First-principles data

HSE06 hybrid DFT run on AgAlSiS4 in C2 finished: mass density = 3.113 g/cm³, ⟨d_NN⟩ = 2.191 Å, cell length a = 8.082 Å, unit-cell parameter b = 9.584 Å, c-axis lattice parameter = 12.69 Å, lattice angle β of the conventional cell = 108.5 deg
DFT (PBEsol) run on Sr8Ir4CoCu3 in R3m finished: mass density = 5.977 g/cm³, ⟨d_NN⟩ = 2.743 Å, cell length a = 8.412 Å, c-axis lattice parameter = 23.39 Å, average distance from the Cu site to its 3 nearest neighbors = 2.457 Å
DFT (PBEsol) run on DyGaH4F2 in I4/mmm, #139 finished: mass density = 3.761 g/cm³, ⟨d_NN⟩ = 1.824 Å, cell length a = 5.384 Å, c-axis lattice parameter = 8.356 Å, average distance from the Dy site to its 6 nearest neighbors = 2.130 Å
r2SCAN meta-GGA run on HgMn2Zn2STe4 in P1, #1 finished: mass density = 5.644 g/cm³, ⟨d_NN⟩ = 2.552 Å, cell length a = 7.514 Å, unit-cell parameter b = 7.531 Å, c-axis lattice parameter = 11.48 Å, average distance from the Mn site to its 4 nearest neighbors = 2.658 Å
HSE06 hybrid DFT run on Ba2LuRuO6 in Fm-3m, #225, R-3 before relaxation (remark: not the ground state) finished: mass density = 7.566 g/cm³, ⟨d_NN⟩ = 2.168 Å, cell length a = 8.280 Å, minimum distance from Ru to any other atom = 1.947 Å; vs measured: a = 8.272 Å (diffraction)
r2SCAN meta-GGA run on Nb2CoIrPt8 in P-4m2, #115 finished: mass density = 16.96 g/cm³, ⟨d_NN⟩ = 2.684 Å, cell length a = 5.147 Å, c-axis lattice parameter = 7.383 Å, average distance from the Pt site to its 6 nearest neighbors = 2.586 Å
DFT (PBEsol) run on La2Rh4CoAs3 in P-4m2 finished: mass density = 9.155 g/cm³, ⟨d_NN⟩ = 2.597 Å, cell length a = 4.190 Å, c-axis lattice parameter = 10.05 Å, average distance from the Co site to its 4 nearest neighbors = 2.426 Å
rev-vdW-DF2 run on Hf2TiS4Se2 in Cm, #8 finished: mass density = 5.809 g/cm³, ⟨d_NN⟩ = 2.510 Å, cell length a = 18.61 Å, unit-cell parameter b = 3.587 Å, c-axis lattice parameter = 5.918 Å, lattice angle β of the conventional cell = 90.11 deg
r2SCAN meta-GGA run on Au5Al2 in C2/c, #15 finished: mass density = 14.56 g/cm³, ⟨d_NN⟩ = 2.640 Å, cell length a = 12.59 Å, unit-cell parameter b = 5.156 Å, c-axis lattice parameter = 7.318 Å, lattice angle β of the conventional cell = 93.84 deg; vs measured: Au5Al2 (orthorhombic): density = 14.9 g/cm³
r2SCAN meta-GGA run on Mn5Al3 in I4/mcm, #140 finished: mass density = 4.981 g/cm³, ⟨d_NN⟩ = 2.532 Å, cell length a = 6.846 Å, c-axis lattice parameter = 10.12 Å, avg. 1NN shell distance (Al site) = 2.689 Å
r2SCAN meta-GGA run on NiGaSe2 in Pmm2 finished: mass density = 5.708 g/cm³, ⟨d_NN⟩ = 2.350 Å
r2SCAN+rVV10 run on WOCl2 in C2/m finished: mass density = 5.946 g/cm³, ⟨d_NN⟩ = 2.166 Å, cell length a = 12.89 Å, unit-cell parameter b = 3.785 Å, c-axis lattice parameter = 6.426 Å, lattice angle β of the conventional cell = 105.3 deg; vs measured: WOCl2 (monoclinic): density = 5.92 g/cm³
r2SCAN+D3(BJ) run on Pt3PdSe8 in C2/m finished: mass density = 8.173 g/cm³, ⟨d_NN⟩ = 2.506 Å
r2SCAN+D3(BJ) run on Ag2SnCl6 in R-3, #148 finished: mass density = 4.208 g/cm³, ⟨d_NN⟩ = 2.497 Å, cell length a = 6.644 Å, c-axis lattice parameter = 16.94 Å, average distance from the Sn site to its 6 nearest neighbors = 2.456 Å
r2SCAN meta-GGA run on Ga2SSe2 in Immm, #71 finished: mass density = 5.249 g/cm³, ⟨d_NN⟩ = 2.498 Å, cell length a = 3.533 Å, unit-cell parameter b = 5.399 Å, c-axis lattice parameter = 10.93 Å, average distance from the Ga site to its 6 nearest neighbors = 2.568 Å
HSE06 hybrid DFT run on PbHg2S2Se in Cmc2_1, #36 finished: mass density = 6.967 g/cm³, ⟨d_NN⟩ = 2.634 Å, cell length a = 13.37 Å, unit-cell parameter b = 7.872 Å, c-axis lattice parameter = 6.808 Å, average distance from the Pb site to its 4 nearest neighbors = 2.916 Å